GaIrO3 (space group R-3) by DFT-r2SCAN → electronic permittivity by r2SCAN 6.35
LiAg3Ta4O12 (space group R3c) by DFT-r2SCAN → electronic permittivity by r2SCAN 5.43
Y3SbS6 (space group R-3) by DFT-r2SCAN → electronic permittivity by r2SCAN 7.01
SrUO4 (space group Pbcm) by DFT-r2SCAN → electronic permittivity by r2SCAN 4.30
rutile germanium oxide (space group P4_2/mnm) by DFT-r2SCAN → electronic permittivity by r2SCAN 4.01 [observed: electronic permittivity = 4.1 (in the basal plane)]
Zn4Te3Se (space group P-43m) by DFT-r2SCAN → electronic permittivity by r2SCAN 7.52
HgSn(BO3)2 (space group R-3) by DFT-r2SCAN → electronic permittivity by r2SCAN 3.75
Mg11CdZn12O24 (space group Pm) by DFT-r2SCAN → electronic permittivity by r2SCAN 3.48
Ca2BN2H (space group Pnma) by DFT-r2SCAN → electronic permittivity by r2SCAN 3.90
CuAl3PN5 (space group P-42_1m) by DFT-r2SCAN → electronic permittivity by r2SCAN 4.94
GaGeS2 (space group P-3m1) by DFT-r2SCAN → electronic permittivity by r2SCAN 9.03
Na2ZrSnTe4 (space group P2/c) by DFT-r2SCAN → electronic permittivity by r2SCAN 12.10
Ca2CuAsTe (space group P6_3/mmc) by DFT-r2SCAN → electronic permittivity by r2SCAN 9.31
BaLu2Hf4S12 (space group Cmcm) by DFT-r2SCAN → electronic permittivity by r2SCAN 5.94
InCrNbO7 (space group P-3) by DFT-r2SCAN → electronic permittivity by r2SCAN 4.18
Zn2TiGeN4 (space group I-4) by DFT-r2SCAN → electronic permittivity by r2SCAN 6.52
Li6Zn6SbO4(AsO4)5 (space group P1) by DFT-r2SCAN → electronic permittivity by r2SCAN 2.92
GaAl5Sb2As4 (space group P-4m2) by DFT-r2SCAN → electronic permittivity by r2SCAN 9.48
CsTh2As3 (space group P-3m1) by DFT-r2SCAN → electronic permittivity by r2SCAN 9.95
BiCuSnO2S (space group P4/nmm) by DFT-r2SCAN → electronic permittivity by r2SCAN 9.17
ZnSiN2 (zinc silicon nitride) (space group I-42d) by DFT-r2SCAN → electronic permittivity by r2SCAN 4.85
CsBa2Sr2Ca2H5S4 (space group I4/mmm) by DFT-r2SCAN → electronic permittivity by r2SCAN 4.00
Mg2SeS (space group P-4m2) by DFT-r2SCAN → electronic permittivity by r2SCAN 4.01
Pb2ZnSeF4 (space group Imm2) by DFT-r2SCAN → electronic permittivity by r2SCAN 4.10